rev-vdW-DF2 predicts that Pb4SSe3 [Pmm2] has a calculated E_g of 0.30 eV.
When GeS2 (amorphous) is measured, the optical gap is 3.15 eV. hybrid DFT (HSE06) predicts that tetragonal germanium disulfide [I-42d, no. 122] has a calculated E_g of 3.25 eV.
HSE06@PBE gives Cd4ZnHgTe6 [Pm] a calculated E_g of 1.14 eV.
As measured, Si0.5Ge0.5 (alloy, amorphous) has an optical gap of 1.43 eV (film, hydrogenated a-Si,Ge:H, about 50 at.% Ge, magnetron sputtered, Tauc plot). GFN1-xTB (tight binding) gives SiGe [P3m1, no. 156] (+3.6% (0001) biaxial strain) (remark: doubtful: so small a gap may close between the k-points) a calculated E_g of 0.06 eV.
PBEsol+D3(BJ) predicts that AuAsPF [P3m1, no. 156] (in the unit cell of AuSbPF) has a calculated E_g of 0.00 eV.
DFT-PBE predicts that AgLaO2 [I4_1/amd, no. 141] has a calculated E_g of 0.32 eV.
PBE+D3(BJ) predicts that NaGaSeTe [R3m, no. 160] has a calculated E_g of 0.00 eV.
r2SCAN+rVV10 gives rutile cobalt(II) fluoride a calculated E_g of 1.74 eV.
DFT-PBE predicts that NaSn2 [Fd-3m] has a calculated E_g of 0.00 eV.
WC gives ScAl3C3 [P6_3/mmc, no. 194] (under uniaxial strain of +1% in the [0001] direction, other dimensions fixed) (remark: doubtful: so small a gap may close between the k-points) a calculated E_g of 0.03 eV.
HSE06@PBE predicts that GeZrO4 [P2_1/m, no. 11] has a calculated E_g of 5.49 eV.
Experiment gives Mn2SeTe (alloy, P63mc) a band gap of 2.7 eV (film, UV-visible optical transmission). DFT (r2SCAN) gives Mn2SeTe [C222, no. 21] a calculated E_g of 1.54 eV.
hybrid DFT (HSE06) predicts that GeAs2S2Te2 [Cm, no. 8] (in the unit cell of GeSb2S2Te2) has a calculated E_g of 0.36 eV.
DFT-PBE predicts that HfTiC [R3m, no. 160] (+1.5% (10-10) biaxial strain, out-of-plane dimension fixed) has a calculated E_g of 0.00 eV.
rev-vdW-DF2 predicts that ScAlN2 [R-3m, no. 166] (R-3m ordered phase, 38% dissimilar pairs) has a calculated E_g of 0.49 eV.
HSEsol predicts that Cd3SnTe4 [Pm-3m, no. 221] has a calculated E_g of 0.00 eV.
PW91 gives AlBNAs [P3m1, no. 156] a calculated E_g of 0.00 eV.
DFT-PBE gives ZnSiO3 [R32] (-1% uniaxial strain along [0001]) a calculated E_g of 3.32 eV.
DFT (LDA) predicts that InGa5N6 [P3m1] has a calculated E_g of 0.85 eV.
DFT-PBE gives Sn3GeO8 [Immm, no. 71] (under uniaxial strain of +1.5% in the [010] direction, other dimensions fixed) a calculated E_g of 0.55 eV.
In experiments on unstrained BP (F-43m), the band gap is 2.1 eV. GW (G0W0 from PBE) gives zinc-blende boron phosphide [F-43m, no. 216] (uniaxially strained by -0.5% along [111]) a calculated E_g of 1.88 eV.
DFT (r2SCAN) predicts that rock-salt LaAs [Fm-3m] (remark: doubtful: so small a gap may close between the k-points) has a calculated E_g of 0.07 eV.
GFN1-xTB (tight binding) predicts that GeSi5C2 [R3m, no. 160] (remark: doubtful: it relaxed to a cell whose proportions differ from the given one's by over 8%) has a calculated E_g of 0.00 eV.
DFT-PBEsol predicts that KLaFeTaO6 [P4mm] (on the lattice of KLaAlTaO6) has a calculated E_g of 0.00 eV.
DFT-PBE predicts that Ni8As6BiSb [Fmm2] has a calculated E_g of 0.00 eV.
HSE06@PBE predicts that SrAl2HfO6 [R32, no. 155] has a calculated E_g of 5.61 eV.
Experimentally, WSSe (R3m) has an optical gap of 1.77 eV (film, 1 layer, 295 K, micro-photoluminescence peak). r2SCAN+rVV10 predicts that WSSe [R3m, no. 160] has a calculated E_g of 0.92 eV.
In experiments on unstrained HfS2 (P-3m1), the band gap is 2.0 eV (indirect). PBE0 predicts that CdI2-type hafnium disulfide (-1.5% (0001) biaxial strain, out-of-plane dimension fixed) has a calculated E_g of 2.21 eV.
PBE0 predicts that calcium nitride hydride [P-3m1, no. 164] (under uniaxial strain of -3% in the [0001] direction, other dimensions fixed) has a calculated E_g of 3.13 eV.
PBE0 gives In3P2As [P3m1, no. 156] (+1% (0001) biaxial strain) a calculated E_g of 1.81 eV.
DFT (r2SCAN) gives CdZnIn4O8 [F-43m, no. 216] a calculated E_g of 1.67 eV.
DFT-PBE predicts that Mn2Fe4CdPb [R-3m] has a calculated E_g of 0.00 eV.